Experiment gives GaSb (F-43m) a = 6.095 Å (diamond-like) and a density of 5.6137 g/cm³ (single crystal, 298 K). Within GGA-PBEsol, cubic GaSb is found to have a cell length a of 6.112 Å, a volumetric mass density of 5.571 g/cm^3, a mean nearest-neighbour distance of 2.647 Å, a shortest bond length from Sb to its first coordination sphere of 2.647 Å and a first-shell Sb bond distance (max.) of 2.647 Å.

Within GGA-PBEsol, Co3Ni2Si10 [Immm] (-3% biaxial strain in the (001) plane) is found to have a density of states within about 0.4 eV of the Fermi energy of 0.204 states/eV per atom and an average of the two in-plane principal stresses (tension taken as positive) of -12.18 GPa.

Within GGA-PBE, ordered Hf0.25Zr0.25Ti0.5O2 [Amm2] is found to have an atomic volume of 11 Å³ per atom.

Measurements on unstrained AsCuPtS2 (Cmc21) find a volume of 17.45 Å³/atom (diffraction). AsCuPtS2 [Cmc21] (-1.2% [010] uniaxial strain) was studied in r²SCAN, where its atomic volume equals 17 Å³ per atom.

Within WC, AuPd [Imm2] (remark: doubtful: it includes the strain energy of another functional's geometry) is found to have a ΔE relative to the P4/nmm configuration of -24.87 meV per atom.

HfSTe3W [P3m1] (fixed WMoSTe3 cell) was studied in optB88-vdW, where its density of states within about 0.2 eV of the Fermi energy equals 0.415 states/eV per atom.

Within LDA, PbSSeSn [R3m] (+1.6% (0001) biaxial strain, out-of-plane dimension fixed) is found to have an energy difference ΔE with respect to the unstrained lattice of 5.477 meV per atom and an average of the two in-plane principal stresses (tension taken as positive) of 2.057 GPa.

Within GGA-PBEsol, CoCu2Al3 [Fmm2] (at 5 GPa) is found to have a first-shell Co bond distance (max.) of 3.054 Å and a volume strain ε_V of -4.303 %.

ordered W0.5Mo0.5S0.25Se1.75 [P3m1] ((0001) plane strained biaxially by -2.4%) was studied in PBE+D3(BJ) (remark: doubtful), where its reciprocal of the direction-averaged inverse hole effective mass equals 0.737 m_0.

C3HfNTi3 [R3m] was studied in GGA-PBEsol, where its calculated electronic band gap equals 0.0 eV.

Experiment gives CrSi2 (P6422) a volume of 12.02 Å³/atom (diffraction). CrSi2 [Fm-3m] was studied in WC, where its atomic volume equals 15 Å³ per atom.

In the lab, unstrained InSe (P-6m2) shows a band gap of 1.31 eV (4 K, near-band-edge photoluminescence peak). ε-InSe ((0001) plane strained biaxially by -2%) was studied in optB88-vdW, where its calculated electronic band gap equals 0.6 eV.

HfO4Si [Cmmm] (+0.75% [001] uniaxial strain) was studied in PET-OMat-S (machine-learned potential), where its lowest ω_opt(Γ) (< 0 if imaginary) equals 141.2 cm^-1.

When SrTiO3 (perovskite) is measured, the band gap is 3.2 eV (indirect, approximate). Within GW (G0W0 from LDA), SrTiO3 [P4mm] is found to have a calculated electronic band gap of 3.5 eV.

Within EAM (force field), Cu6NiPt [P4/mmm] ((001) plane strained biaxially by +3%) is found to have an energy difference ΔE with respect to the unstrained lattice of 7.850 meV per atom and an average of the two in-plane principal stresses (tension taken as positive) of 3.170 GPa.

W6ZnSiSe6 [P-6] was studied in WC, where its calculated electronic band gap equals 0.0 eV.

Within GGA-PBE, AlInN3Sc [P3m1] is found to have an atomic volume of 11 Å³ per atom.

Within EAM (force field), TiW [Cmmm] (+2% biaxial strain in the (010) plane) is found to have an atomic volume of 17 Å³ per atom.

Within SevenNet-l3i5 (machine-learned potential), LuO6ScY2 [P-6m2] is found to have a lowest ω_opt(Γ) (< 0 if imaginary) of 71.35 cm^-1.

Co2Ni [Cm] (+3% [001] uniaxial strain) was studied in PET-OMat-S (machine-learned potential), where its energy difference ΔE with respect to the unstrained lattice equals 6.441 meV per atom and its uniaxial tensile stress (negative in compression) equals 6.329 GPa.

MgScGaO4 [R3m] (-1.6% biaxial strain in the (0001) plane) was studied in GGA-PBEsol, where its energy difference ΔE with respect to the unstrained lattice equals 5.627 meV per atom and its average of the two in-plane principal stresses (tension taken as positive) equals -4.923 GPa.

Y2Sc3AlN6 [C2/m] (at 5 GPa) was studied in MACE-MPA-0 (machine-learned potential), where its atomic volume equals 12 Å³ per atom.

Within LDA, InPS4 [I-4] (+3% [100] uniaxial strain) is found to have an electron effective mass of 0.43 m_0.

FeCo3Zn4O8 [Cm] was studied in PBE+U, where its ΔH_f equals -1.6 eV atom⁻¹.

Within GGA-PBE, HfS2 [Fd-3m] is found to have a calculated min. direct gap of 0.673 eV.

Within PBE+D3(BJ), CdI2-type Cl2V (remark: not the ground state) is found to have an atomic volume of 21 Å³ per atom.

Within GGA-PBE, ordered HfS1.5Se0.5 [P3m1] ((0001) plane strained biaxially by +1.5%) is found to have an electron effective mass of 0.64 m_0.

In the lab, KNbO3 (Amm2) shows a density of 4.64 g/cm³ (298 K). Within GGA-PBEsol, rhombohedral KNbO3 (input structure in space group R3c) is found to have a volumetric mass density of 4.654 g/cm^3, a mean nearest-neighbour distance of 2.070 Å, a cell length a of 5.658 Å, a c lattice constant of 6.949 Å and a minimum pair distance r_min around Nb sites of 1.900 Å.

InO4Ta [Cmc21] was studied in GGA-PBE, where its electron effective mass equals 0.49 m_0.

Within GGA-PBEsol, FeMnNi2 [Pmmm] (-3.6% (001) biaxial strain, out-of-plane dimension fixed) is found to have a density of states within about 0.4 eV of the Fermi energy of 1.015 states/eV per atom, a max. atomic spin moment m_s of 2.434 μB, an energy difference ΔE with respect to the unstrained lattice of 48.30 meV per atom and an average of the two in-plane principal stresses (tension taken as positive) of -21.57 GPa.

Within r²SCAN, CaO3Ru [I4/mcm] is found to have a magnetization M of 0.4 μ_B/atom.

Within GW (G0W0 from LDA), ordered WS1.5Te0.5 [P3m1] is found to have a calculated min. direct gap of 1.530 eV.